DFT results

zinc telluride, C incorporated on the Zn sublattice, site fraction 1/16 | PBEsol | calculated widest gap near the Fermi level: 1.177 eV | calculated gap between filled and empty levels: 1.177 eV [observed: undoped ZnTe (F-43m): band gap = 2.26 eV]
GdMnGe₂O₇ (Cmme, #67), F incorporated on the O sublattice (next to 2 Ge), site fraction 1/28 | RS-DDH | calculated widest gap near the Fermi level: 2.571 eV | calculated gap between filled and empty levels: 0.725 eV | net spin moment of the cell: 45 μB | largest spin moment on one atom: 6.936 μB
MnGeO3 (C2/c) | HSE06 (remark: not the ground state) | calculated widest gap near the Fermi level: 2.244 eV | calculated gap between filled and empty levels: 2.244 eV | largest spin moment on one atom: 4.420 μB [observed: ordered moment = 4.29 μB (for Mn, 4 K, neutron powder diffraction)]
rock-salt AgCl (Fm-3m), Co substituting for Ag, 1 in 16 | r2SCAN+rVV10 (remark: doubtful) | calculated widest gap near the Fermi level: 0.543 eV [observed: undoped AgCl (Fm-3m): band gap = 3.2 eV (indirect)]
SrPb2O2Cl2 (C2/m), neutral Sr-on-Pb antisite, 28-atom cell | MN12-SX | calculated widest gap near the Fermi level: 3.506 eV | calculated gap between filled and empty levels: 3.506 eV
ilmenite-type zinc metagermanate, Pd incorporated on the Zn sublattice, site fraction 1/8 | evGW@r2SCAN | calculated widest gap near the Fermi level: 3.633 eV | calculated gap between filled and empty levels: 3.633 eV
rock-salt stannous telluride (Fm3̄m, #225) | HSE06 | calculated widest gap near the Fermi level: 0.262 eV | calculated gap between filled and empty levels: 0.262 eV [observed: band gap = 0.18 eV (rock salt)]
Pb8S5SeTe2 (P2/m), neutral Pb-on-S antisite (site 3 of 3), 32-atom cell | HLE16 | calculated widest gap near the Fermi level: 0.270 eV | calculated gap between filled and empty levels: 0.022 eV
In₂AlN₃ (R3, #146), As incorporated on the N sublattice (site 2 of 4), site fraction 1/24 | TASK | calculated widest gap near the Fermi level: 1.162 eV | calculated gap between filled and empty levels: 1.162 eV
double perovskite Ba₂InSbO₆, Hg incorporated on the In sublattice, site fraction 1/4 | HSE06 (remark: doubtful) | calculated widest gap near the Fermi level: 1.825 eV | net spin moment of the cell: 0.250 μB | largest spin moment on one atom: 0.044 μB
B₃N₂P (C222, #21), neutral P-on-B antisite (next to 3 N and 1 P), cell size N_atoms = 24 | HSE06 | calculated widest gap near the Fermi level: 2.321 eV | calculated gap between filled and empty levels: 2.321 eV
cubic zinc dioxide, Mg incorporated on the Zn sublattice, with 6.25% magnesium | HSE06 | calculated widest gap near the Fermi level: 4.581 eV | calculated gap between filled and empty levels: 4.581 eV [observed: ZnO2 (Pa-3): band gap = 4.6 eV (nanostructure, optical absorption)]